{"formula": "WNi9Zn2", "sg": "I4/mmm", "xc": "DFT (r2SCAN)", "remark": "the magnetic order is undecided", "maximum on-site magnetic moment [Bohr magnetons]": 0.59, "magnetic polarization J [T]": 0.00, "absolute spin polarisation at the Fermi level [%]": 0.00, "energy change from FM to the most stable non-FM ordering [meV per magnetic atom]": -2}
{"formula": "KMgP", "sg": "P4/nmm", "xc": "HSE06 with spin-orbit coupling", "Eg,dir − Eg (HSE06+SOC) [eV]": 0.04, "HSE06 band gap reduction due to spin-orbit coupling [eV]": 0.02}
{"formula": "ScRh₂Ga", "sg": "Fm-3m", "case": "(331)-oriented surface", "xc": "DFT (r2SCAN)", "work function φ [eV]": 3.75}
{"formula": "Y₂₃AgAl₈O₄₈", "sg": "Pm", "xc": "DFT (r2SCAN)", "E_form [eV/atom]": -3.60}
{"formula": "Co₅Pt₂", "sg": "C2/m", "case": "(112)-oriented surface", "xc": "RPBE", "remark": "on (112), next to Co and Pt", "DFT-RPBE energy of side-by-side O₂ dissociation products [eV]": -3.85}
{"formula": "MnZrN₂", "sg": "Pnma", "case": "(010)-oriented surface", "xc": "DFT (r2SCAN)", "ionisation energy [eV]": 3.59}
{"formula": "MgSc₂O₄", "sg": "Fd-3m", "case": "(100)-oriented surface, atoms: as cut", "xc": "r2SCAN+rVV10", "E_vac − E_VBM (semilocal DFT) [eV]": 4.82, "electron affinity (semilocal DFT) [eV]": 0.38}
{"formula": "Sr2SnO4", "sg": "Pbam", "xc": "r2SCAN+rVV10", "incompressibility [GPa]": 120, "measured": "Sr2SnO4 (I4/mmm): bulk modulus 122 GPa (powder, synchrotron XRD in a diamond anvil cell)"}
{"formula": "ZrRh₂SnSb₂", "sg": "P-4m2", "case": "(001)-oriented surface", "xc": "DFT (r2SCAN)", "remark": "on (001), next to Rh", "kinetic barrier to dissociation of surface-bound H₂ with the r2SCAN meta-GGA [eV]": 0.27, "r2SCAN TS energy for H₂ dissociation relative to the gas-phase molecule and clean surface [eV]": -0.03, "r2SCAN energy of H₂ fragments coadsorbed on neighboring sites [eV]": -0.07}
{"formula": "Zr3Ni", "sg": "I-42m", "case": "(001) surface", "xc": "DFT (r2SCAN)", "surface energy σ [J m-2]": 1.72}
{"formula": "LiGa2PN4", "sg": "I-4", "xc": "DFT (r2SCAN)", "incompressibility [GPa]": 181}
{"formula": "As₂TeSe₂", "sg": "C2/m", "xc": "hybrid DFT (HSE06)", "computed bandgap energy [eV]": 1.00, "measured": "As2TeSe2 (amorphous): optical gap 1.01 eV (optical absorption edge)"}